Computed values

formula & symmetry & system & theory & remark & result & experimental value \\
\hline
C15 NbCr2 & Fd-3m & - & optB88-vdW & - & energy of formation 0.0 eV per atom & formation enthalpy = -20.9 kJ/mol \\
Yb$_2$Ti$_2$O$_7$ & Fd$\bar{3}$m & - & revPBE & - & calculated band gap 0.0 eV & - \\
ErBiW$_2$O$_9$ & Pnma & structure relaxed at the r²SCAN level & r²SCAN0 & 4f levels left out & calculated band gap 5.2 eV & - \\
cotunnite-type CaH$_2$ & - & structure relaxed at the r²SCAN level & diffusion Monte Carlo & - & cohesive energy 2.80 eV per atom & cohesive energy = 2.75 eV per atom \\
monoclinic CuF$_2$ & P2$_1$/c & - & optB88-vdW & - & energy of formation -1.7 eV per atom & formation enthalpy = -126.9 kcal/mol (298 K) \\
Cs$_5$P$_5$Se$_{12}$ & P$\bar{4}$ & lattice parameters and atomic positions from r2SCAN+rVV10 & G0W0@r²SCAN & - & calculated least direct gap 3.02 eV & optical gap = 2.17 eV (approximate absorption edge) \\
Ag$_2$GeS$_3$ & Cmc2$_1$ & structure relaxed at the r²SCAN level & HSE06 hybrid DFT & - & calculated band gap 1.6 eV & band gap = 1.98 eV (optical absorption edge) \\
Na$_2$B$_8$O$_{13}$ & P2$_1$/c & - & r²SCAN+D4 & - & energy of formation -2.6 eV per atom & formation enthalpy = -2.6599 eV/atom (298 K) \\